Calculated properties

Q: What does a learned potential, Reuss's bound at 300 K, on a structure that the potential relaxed and DFT didn't give for cubic Y8SiP6 (space group Fm-3m, cubic)?
A: The MLFF Reuss bound on the bulk modulus at T = 300 K is 79.1 GPa.

Q: What does a learned potential, Reuss's bound at 300 K, on a structure that the potential relaxed and DFT didn't give for tetragonal Li3MgNiO2F3 (space group I4mm, tetragonal)?
A: The MLFF Reuss bound on the bulk modulus at T = 300 K is 105.0 GPa.

Task: estimate the a learned potential, Reuss's bound at 300 K, on a structure that the potential relaxed and DFT didn't result for trigonal YMnAsO6 (space group P312, trigonal).
Answer: MLFF Reuss bound on the bulk modulus at T = 300 K 176.7 GPa

Q: What does a learned potential, Reuss's bound at 300 K, on a structure that the potential relaxed and DFT didn't give for NaNd4Ga6Al6 (space group Im-3m)?
A: The MLFF Reuss bound on the bulk modulus at T = 300 K is 62.0 GPa.

Experiment gives BN (F-43m) a bulk modulus of 377 GPa (synchrotron powder diffraction in a diamond anvil cell to 66 GPa).
Q: What does a learned potential, Reuss's bound at 300 K, on a structure that the potential relaxed and DFT didn't give for orthorhombic BN (space group Imm2, orthorhombic)?
A: The MLFF Reuss bound on the bulk modulus at T = 300 K is 122.3 GPa.